DFT results

| compound | symmetry | system | functional | volume [Å3/atom] | measured |
|---|---|---|---|---|---|
| rock-salt ScSb | #225 | - | PBEsol | 24.4 | volume 25.14 Å³/atom (diffraction) |
| AlB2-type ZrB2 | #191 | (10-10) in-plane biaxial strain of -1% | optB86b-vdW | 10.1 | unstrained ZrB2 (P6/mmm): volume 10.18 Å³/atom (diffraction) |
| hcp Mg | - | - | PBE | 22.9 | volume 23.79 Å³/atom (diffraction) |
| B2 RuAl | Pm-3m | at 5 GPa | PBEsol | 12.9 | RuAl (Pm-3m) at ambient pressure: volume 13.39 Å³/atom (diffraction) |
| corundum-type In2S3 | - | - | PBEsol | 22.0 | volume 21.83 Å³/atom (diffraction) |
| cubic ordered AlAs0.75P0.25 | #215 | - | PET-OMat-S+D3(BJ) (machine-learned potential) | 22.1 | - |
| cubic BSb | #216 | - | MS2 | 17.8 | - |
| rhombohedral Ba2N | #166 | (0001) in-plane biaxial strain of -2.4% | PBEsol | 32.0 | unstrained Ba2N (R-3m): volume 35.03 Å³/atom (293 K, diffraction) |
| cubic Na2Te | #225 | at 2 GPa | PET-OMat-S (machine-learned potential) | 30.1 | Na2Te (Fm-3m) at ambient pressure: volume 32.42 Å³/atom (diffraction) |
| fluorite-type CoSi2 | Fm-3m | -2% uniaxial strain along [001] | optB88-vdW | 12.9 | unstrained CoSi2 (Fm-3m): volume 12.87 Å³/atom (diffraction) |
| rock-salt ScS | Fm-3m | +3% biaxial strain in the (111) plane | RPBE | 18.9 | unstrained ScS (Fm-3m): volume 17.23 Å³/atom (diffraction) |
| galena (PbS) | - | - | PW91 | 26.9 | volume 26.15 Å³/atom (diffraction) |